DFT results

InAl3P3Sb [No. 160] by MS1 → calculated largest Eg near the Fermi energy 0.928 eV, calculated E_LUMO − E_HOMO 0.928 eV
orthorhombic LaGaO3, Ti_La defect, 1 in every 8 substituted by HSE06 (remark: doubtful) → calculated largest Eg near the Fermi energy 3.089 eV; vs experiment: undoped LaGaO3 (Pnma): band gap 4.4 eV
InGa2P3 [C2] by evGW0@r2SCAN (remark: doubtful: the k-mesh, or the interpolation on it, may be too coarse) → calculated largest Eg near the Fermi energy 1.953 eV, calculated E_LUMO − E_HOMO 1.953 eV
Hg2SiS4 [I-4] by HSE06 → calculated largest Eg near the Fermi energy 2.188 eV, calculated E_LUMO − E_HOMO 2.188 eV
HfSe5 [No. 63] by B3LYP (remark: doubtful) → calculated largest Eg near the Fermi energy 0.278 eV, calculated E_LUMO − E_HOMO 0.278 eV
CaScCuSe3 [No. 11], Li_i[0] defect, 24-atom simulation cell by HSE06 → calculated largest Eg near the Fermi energy 1.180 eV, calculated E_LUMO − E_HOMO 0.000 eV
MgSnPAs [No. 24] by HSE06 → calculated largest Eg near the Fermi energy 1.680 eV, calculated E_LUMO − E_HOMO 1.680 eV
Mg3CdTe4 [P-4m2], As substituting for Te (next to 2 Cd and 2 Mg), 1 in 16 by PBEsol → calculated largest Eg near the Fermi energy 1.688 eV, calculated E_LUMO − E_HOMO 0.000 eV; vs experiment: Mg3CdTe4 (alloy, F-43m): band gap 2.8 eV (film)